Computed values

| Formula | Space group | Case | Method | Result | experiment |
|---|---|---|---|---|---|
| monoclinic Sc$_3$ThZrCN$_4$ | No. 12 | - | r2SCAN | formation energy -1.8 eV atom⁻¹ | - |
| hexagonal AlVN$_2$ | No. 194 | (10-13) surface plane | r2SCAN | γ$_{surf}$ 2.8 J m⁻² | - |
| rhombohedral ordered Sn$_{0.5}$Ge$_{8.5}$As | No. 160 | - | a learned potential, on slabs that it relaxed and DFT didn't | average surface energy of the equilibrium crystal shape from slabs relaxed with a machine-learned potential rather than DFT 0.55 J m⁻²; Wulff area fraction of the main facet family from slabs relaxed with a machine-learning potential but not with DFT 68 %; equilibrium crystal shape (ECS) flatness (slabs relaxed by ML potential, not DFT) 4.02; elongation of the Wulff polyhedron based on surface slabs relaxed by a machine-learned force field instead of DFT 1; ECS sphericity from MLFF-relaxed slabs without DFT relaxation 0.67 | - |
| cubic LaH$_2$ | - | treated as non-magnetic | r2SCAN | formation energy -0.7 eV atom⁻¹ | LaH2 (Fm-3m): formation enthalpy = -48.3 kcal/mol (298 K) |
| orthorhombic La$_4$MgSi$_4$ | No. 62 | - | r2SCAN | formation energy -0.7 eV atom⁻¹ | - |
| tetragonal Ta$_3$WNi$_2$N | No. 99 | (001) surface plane, treated as non-magnetic | r2SCAN | γ$_{surf}$ 2.5 J m⁻² | - |
| hexagonal LaNi$_2$Pt$_3$ | No. 191 | neutral Ni-site vacancy, Ni-rich | r2SCAN | formation energy E$_f$ 0.6 eV | - |
| MnTa2(P2O7)3 | P21/c | - | r2SCAN+U | average volume per atom 14 A^3/atom | - |
| trigonal W$_7$Re$_2$B$_4$C$_7$ | No. 156 | copper dissolved at low concentration | r2SCAN | dissolution energy of copper 2.73 eV; solution enthalpy ΔH$_{sol}$ of Cu at the solid solubility limit 2.73 eV; lattice volume change per dissolved copper atom -0.8 Å3; change in heat of solution ΔH$_{sol}$ on going from the elemental reference to saturation 0.00 eV | - |
| GaAl12 | R-3 | - | r2SCAN | formation energy 0.0 eV atom⁻¹ | - |
| CdAs2O6 | P63/mcm | - | r2SCAN+rVV10 | modulus of rigidity (G) 62 GPa; Young's modulus 164 GPa | - |
| Cs6GaSb3 | P21/m | - | r2SCAN+rVV10 | bulk elastic modulus 15 GPa | - |
| tetragonal ordered Rb$_{0.4}$K$_{0.6}$ReO$_4$ | No. 82 | - | r2SCAN | theoretical density 4.82 g/cm^3; atomisation energy per atom 5.34 eV atom⁻¹ | - |
| monoclinic GeNbSe | No. 12 | (001) surface plane | r2SCAN+rVV10 | workfunction 5.0 eV | - |
| monoclinic SrO$_2$ | No. 15 | - | HSE06 | average volume per atom 15 A^3/atom | SrO2 (I4/mmm): volume = 13.76 Å³/atom (diffraction) |
| monoclinic LiHTeO$_4$ | No. 7 | - | r2SCAN+rVV10 | average volume per atom 11 A^3/atom | - |
| trigonal Dy$_3$CdO$_2$(BH$_4$)$_2$Br$_4$F | No. 143 | - | r2SCAN+rVV10 | average volume per atom 15 A^3/atom | - |
| In2Si2O7 | C2/m | - | r2SCAN | formation energy -2.5 eV atom⁻¹ | - |
| hexagonal Al$_2$Cr$_2$Se$_5$ | No. 194 | - | r2SCAN+rVV10 | average volume per atom 22 A^3/atom | - |
| rhombohedral Pb$_{14}$GdAgS$_{16}$ | No. 166 | - | r2SCAN+rVV10 | average volume per atom 26 A^3/atom | - |
| tetragonal KGdCu$_2$O$_4$ | No. 123 | - | r2SCAN+U+rVV10 | calculated lowest direct bandgap 1.39 eV | - |
| monoclinic CaLaMgFeO$_6$ | No. 7 | - | r2SCAN+rVV10 | average volume per atom 11 A^3/atom | - |
| InAsSe3 | R3m | - | r2SCAN+rVV10 | formation energy -0.4 eV atom⁻¹ | - |
| beta-Rb$_2$C$_2$O$_4$ | - | (211) surface plane | r2SCAN | γ$_{surf}$ 0.3 J m⁻² | - |